Calculated properties

[r²SCAN] MgTiPtZn (space group F-43m, no. 216): V/N = 16 Å3/atom
[HSE06+D3(BJ)] Al2InGaTe2SeS (space group Cm, no. 8): V/N = 27 Å3/atom
[LDA+U] Zn2SiO4 (space group I-42m, no. 121), +1% uniaxial strain along [001]: V/N = 11 Å3/atom; vs measured: unstrained Zn2SiO4 (R-3): volume 12.42 Å³/atom (diffraction)
[r²SCAN] Mg4SSe2Te (space group P-4m2, no. 115): V/N = 27 Å3/atom
[mBEEF] BaTiPb2O6 (space group P4mm, no. 99): V/N = 15 Å3/atom
[PBEsol] In7Sn2 (space group P-31m, no. 162): V/N = 26 Å3/atom
[HSE06] LaYO3 (space group C2/m): V/N = 15 Å3/atom
[MACE-MPA-0 (machine-learned potential)] NaCeSe2 (space group R-3m, no. 166): V/N = 28 Å3/atom
[r²SCAN] ZrCuIn2 (space group P4/mmm, no. 123): V/N = 19 Å3/atom
[r2SCAN+D3(BJ)-ATM] 2H-YCuO2, -1.6% uniaxial strain along [0001]: V/N = 15 Å3/atom
[revTPSS] rock-salt GaTe (space group Fm-3m, no. 225): V/N = 25 Å3/atom; vs measured: GaTe (C2/m): volume 29.94 Å³/atom (diffraction)
[PET-OMAD-S+D3(BJ) (machine-learned potential)] AlGaN2 (space group R3m), +1.6% biaxial strain in the (0001) plane: V/N = 11 Å3/atom